Crystal, Symmetry, System, Theory, V/N [Å^3/atom], observed
Ge1 Sn2 Te3, "P-3m1, no. 164", +1% biaxial strain in the (0001) plane, MS2, 29.4, -
GeSb2Te4, I-4m2, -, MACE-MPA-0 (machine-learned potential), 32.1, -
O6 Sn1 Sr2 Ti1, "P4/mmm, no. 123", -, AM05, 12.7, -
B1 zinc telluride, -, -, PBE, 23.8, ZnTe (F-43m): volume 28.08 Å³/atom (diffraction)
Ge2ZrTiO6, R3m, -1.2% uniaxial strain along [0001], PBEsol, 13.0, -
alpha-Si3N4, P31c, -0.75% biaxial strain in the (0001) plane, GFN1-xTB (tight binding), 11.3, unstrained Si3N4 (P31c): volume 10.49 Å³/atom (diffraction)
platinum(IV) sulfide, "P-3m1, no. 164", +3% uniaxial strain along [1-100], LDA, 16.7, unstrained PtS2 (P-3m1): volume 18.26 Å³/atom (diffraction)
Hf4Ti3N7, C2/m, -, PBEsol, 10.6, -
Hf2 Pd1, "Fm-3m, no. 225", -, rev-vdW-DF2, 21.8, Hf2 Pd1 (I4/mmm): volume 19.48 Å³/atom (diffraction)
Al5 N6 Sc1, "R32, no. 155", -, PBE, 10.5, -
YHfRu2, P4/mmm, -1.2% biaxial strain in the (001) plane, PBE, 18.1, -
Ag1 Cu2 Sn1, "R3m, no. 160", at 8 GPa, r²SCAN, 14.8, -
Ge4 Mn1 Pd1, "I4/mcm, no. 140", -, PBE, 16.7, -
Al1 Lu2 O6 Sc1, "R3, no. 146", -, PBE, 11.8, -
Mg3Au, P63/mmc, +1.6% biaxial strain in the (0001) plane, PBEsol, 20.4, unstrained Mg3Au (P63/mmc): volume 19.72 Å³/atom (diffraction)
sodium arsenide, "P63/mmc, no. 194", -, PBE, 25.4, volume 25.17 Å³/atom (diffraction)
Fe1 Ni1, "P-6m2, no. 187", -1.6% uniaxial strain along [1-100], PBEsol, 10.7, unstrained Fe1 Ni1 (P4/mmm): volume 11.49 Å³/atom (diffraction)
Bi2 Cl1 La1 O4, "P4/mmm, no. 123", -, PET-OMat-S (machine-learned potential), 18.4, -
AgGaO2, P3m1, -, LDA, 12.6, "AgGaO2 (Pna21): volume 13.59 Å³/atom (293 K, diffraction)"
O8 Si3 Sn1, "C2, no. 5", at 6 GPa, PBEsol, 12.0, -
hafnium mononitride, "P63/mmc, no. 194", -1.6% uniaxial strain along [0001], PBE, 11.6, unstrained HfN (Fm-3m): volume 11.53 Å³/atom (diffraction)
Ba3ZrTi2O9, P4mm, at 20 GPa, PET-OMat-S (machine-learned potential), 12.5, -
Au1 N3 Si2, "Cmc21, no. 36", -, PET-OMat-S+D3(BJ) (machine-learned potential), 11.1, -
A15 triniobium tin, "Pm-3n, no. 223", -, r²SCAN, 18.6, volume 18.49 Å³/atom (diffraction)